DFT results

MnP-type nickel monosilicide, +2.25% shear strain between [001] and [010] by DFT-HSE06 → theoretical band gap 0.0 eV; vs measured: unstrained NiSi (Pnma): band gap 0 eV (metallic, no gap)
tetragonal Ti₃Au [#123], on the lattice of Zr3Au by DFT-HSE06 → theoretical band gap 0.0 eV; vs measured: unstrained Ti3Au (A15, Pm-3n): band gap 0 eV (a metal, no gap)
tetragonal ZrCuSiP [#129] by DFT-HSE06 → theoretical band gap 0.0 eV
orthorhombic AgCNS [Pnnm], +3% biaxial strain in the (001) plane by TM → theoretical band gap 2.3 eV; vs measured: AgCNS (C2/c): band gap 3.4 eV (powder, nanostructure, diffuse reflectance)
orthorhombic Fe₂Co₂Pd₄As₃P [#42], +1.2% shear strain between [010] and [001] by r2SCAN+rVV10 → theoretical band gap 0.0 eV
tetragonal Y₅Ti₃N₈ [#139], C2/m order with 58% unlike pairs by DFT-HSE06 → theoretical band gap 0.0 eV
Ga4Al2N5P [Cm], at 2 GPa by DFT-r2SCAN → theoretical band gap 0.4 eV
La2Pd2Ag [Cmmm], -3% biaxial strain in the (001) plane by DFT-r2SCAN → theoretical band gap 0.0 eV
ZrPtAl [P-62m], -3% uniaxial strain along [1-100] by DFT-HSE06 → theoretical band gap 0.0 eV
rhombohedral TaSn₂S₆ [#148], +1.5% shear strain between [11-20] and [0001] by rVV10 → theoretical band gap 0.0 eV
tetragonal Pb₃CdS₄ [#123], P4mm order by sX-LDA → theoretical band gap 0.4 eV
anatase titanium dioxide, -1.5% uniaxial strain along [100], other dimensions held by DFT-HSE06 → theoretical band gap 3.8 eV; vs measured: unstrained TiO2 (I41/amd): optical gap 3.2 eV (the edge, not the first allowed direct transition, at room temperature, by optical absorption)